Within DD-RSH-CAM with spin-orbit coupling, Ag<sub>2</sub>KSbS<sub>4</sub> (No. 121) (lattice parameters and atomic positions from r2SCAN+rVV10) is found to have a computed lowest direct bandgap of 2.70 eV.

Experimentally, Pt3Lu (Pm-3m) has a = 4.027 Å (diffraction). L12 Pt<sub>3</sub>Lu (No. 221) was studied in HSEsol, where its lattice parameter a equals 4.012 Å.

Within revPBE, Heusler Ru2MnSi (Fm-3m) (remark: in its own antiferromagnetic order) is found to have a magnetization M of 0.00 Bohr magnetons per atom.

In experiments on ZnKF3 (Pm-3m), the C44 is 38.1 GPa. Within BEEF-vdW, cubic ZnKF<sub>3</sub> is found to have a C33 of 105 GPa, a C44 of 33.8 GPa and a C66 of 33.8 GPa.

Experimentally, GaSb (F-43m) has a = 6.12 Å (zincblende, 293 K). Within B3LYP, GaSb is found to have a lattice parameter a of 6.243 Å.

Experimentally, CuCdSe2O6 (P21/c) has a volume of 14.13 Å³/atom (293 K, diffraction). CuCdSe<sub>2</sub>O<sub>6</sub> (No. 14) was studied in r²SCANh, where its V/N equals 14.2 Å³/atom.

Within PBE+D3, AgBiP2S6 (P-1) is found to have an E<sub>f</sub> of -0.30 eV per atom.

In the lab, SnMg2 (Fm-3m) shows a static permittivity of 23.75. antifluorite SnMg<sub>2</sub> (No. 225) was studied in r²SCAN+rVV10, where its low-frequency dielectric constant equals 21.7.

Within BLYP, rhombohedral perovskite AlPrO<sub>3</sub> (remark: of the electrons alone, at long wavelengths) is found to have a refractive index (RI) of 2.12 and a birefringence δ of 0.0253.

Within MS2, spinel-type K<sub>2</sub>CdC<sub>4</sub>N<sub>4</sub> is found to have a C33 of 21.3 GPa, a C44 of 2.8 GPa and a C66 of 2.8 GPa.

In the lab, NiO (Fm-3m) shows an electronic permittivity of 5.4. Within revPBE, rock-salt NiO is found to have an optical dielectric constant of 15.4.

In the lab, Bi2Hg3S2Cl8 (C2/m) shows a = 12.938, b = 7.383, c = 9.261 Å (on the paper's own axes). Bi2Hg3S2Cl8 (C2/m) was studied in HSE06+D3, where its lattice parameter a equals 12.942 Å, its b lattice parameter equals 7.380 Å, its unit-cell edge length c equals 9.209 Å and its β equals 117.25 deg.

Within revPBE, ZrLa<sub>2</sub>S<sub>5</sub> (No. 62) is found to have an E<sub>f</sub> of -1.92 eV per atom.

Experimentally, TeO2 (P41212) has a smallest direct gap of 3.79 eV (alpha-TeO2 (paratellurite), powder, diffuse reflectance spectroscopy). alpha-TeO<sub>2</sub> (No. 92) was studied in LAK, where its computed lowest direct bandgap equals 3.63 eV.

In experiments on SiP2O7 (Pa-3), the highest zone-centre phonon is 1234 cm⁻¹ (cubic, polycrystal, Ag mode, Raman spectroscopy). Within vdW-DF-cx, cubic SiP<sub>2</sub>O<sub>7</sub> (No. 205) (remark: without LO-TO splitting) is found to have a highest optical phonon frequency at Γ of 1320 cm-1.

In the lab, InP (F-43m) shows a highest zone-centre phonon of 302 cm⁻¹ (zinc blende, confocal micro-Raman). InP was studied in vdW-DF3-opt2 (remark: without LO-TO splitting), where its highest optical phonon frequency at Γ equals 291 cm-1.

Experimentally, InSb2Se4Br (C2/m) has a = 20.772, b = 4.002, c = 11.939 Å (293 K, X-ray diffraction, on the paper's own axes). Within revPBE, InSb2Se4Br (C2/m) (remark: it relaxed far from the starting structure) is found to have a lattice parameter a of 26.631 Å, a b lattice parameter of 4.090 Å, a unit-cell edge length c of 18.603 Å and a β of 137.09 deg.

Experiment gives CuH (P63mc) a = 2.9, c = 4.62 Å (wurtzite (B4)). Within rVV10, wurtzite CuH is found to have a lattice parameter a of 2.878 Å and a unit-cell edge length c of 4.640 Å.

Experiment gives WSe2 (P63/mmc) a = 3.29, c = 12.95 Å (hexagonal). Within rVV10, 2H-WSe<sub>2</sub> (No. 194) is found to have a lattice parameter a of 3.357 Å and a unit-cell edge length c of 13.206 Å.

FeBr<sub>2</sub> (No. 164) was studied in HSEsol, where its computed VBM–CBM gap equals 3.27 eV.

As measured, Be4B (P4/nmm) has a bulk modulus of 123 GPa (298 K, adiabatic). Within r²SCAN, Be<sub>4</sub>B (No. 129) is found to have a bulk modulus K of 141 GPa.

Cu<sub>3</sub>Bi<sub>6</sub>S<sub>10</sub>I (No. 62) was studied in vdW-DF3-opt2, where its E<sub>f</sub> equals -0.37 eV per atom.

LaTe<sub>3</sub> (No. 63) was studied in r²SCANh, where its E<sub>f</sub> equals -1.28 eV per atom.

Experimentally, Co2SiO4 (Pnma) has an ordered moment of 3.3 μB (orthorhombic, for Co, 4.2 K). olivine Co<sub>2</sub>SiO<sub>4</sub> was studied in revPBE+D3 (remark: D3 may have made this false), where its local spin moment on Co equals 2.47 μ_B.

Measurements on PbCsBr3 (Pnma) find a Young's modulus of 15.8 GPa. Within HSE06, orthorhombic PbCsBr<sub>3</sub> is found to have an aggregate shear modulus of 7.00 GPa, an orientation-averaged Young's modulus of 18.6 GPa, a polycrystalline Poisson's ratio ν of 0.328, a C11 of 28.2 GPa, a C12 of 10.6 GPa and a C13 of 16.8 GPa.

Experimentally, SnPtTi (F-43m) has a volume of 19.48 Å³/atom (diffraction). half-Heusler SnPtTi was studied in HSEsol, where its V/N equals 19.1 Å³/atom.

C15 ZrV2 (Fd-3m) was studied in revTPSS, where its magnetization M equals 0.00 Bohr magnetons per atom.

Experimentally, RhSb3 (Im-3) has a = 9.232 Å (skutterudite, 298 K). RhSb<sub>3</sub> (No. 204) was studied in r²SCANh, where its lattice parameter a equals 9.272 Å.

Within r²SCAN+U, Cu<sub>3</sub>YBa<sub>2</sub>O<sub>7</sub> (No. 47) is found to have a C33 of 163 GPa, a C44 of 54.6 GPa and a C66 of 95.1 GPa.

In the lab, P4O10 (R3c) shows a formation enthalpy of -2984 kJ/mol, or -2.2091 eV/atom (hexagonal, single crystal, 298.15 K, relative to white phosphorus). Within PBE, hexagonal P<sub>4</sub>O<sub>10</sub> is found to have an E<sub>f</sub> of -1.93 eV per atom.

Experiment gives Ti5Ge3 (P63/mcm) a = 7.552, c = 5.234 Å (Mn5Si3 type (D8_8), X-ray diffraction). Within r²SCAN0, Ti<sub>5</sub>Ge<sub>3</sub> (No. 193) is found to have a lattice parameter a of 7.498 Å and a unit-cell edge length c of 5.187 Å.

In the lab, FeF2 (P42/mnm) shows a C33 of 184 GPa (1.5 K). rutile FeF<sub>2</sub> was studied in LAK, where its C33 equals 191 GPa, its C44 equals 34.8 GPa and its C66 equals 80.9 GPa.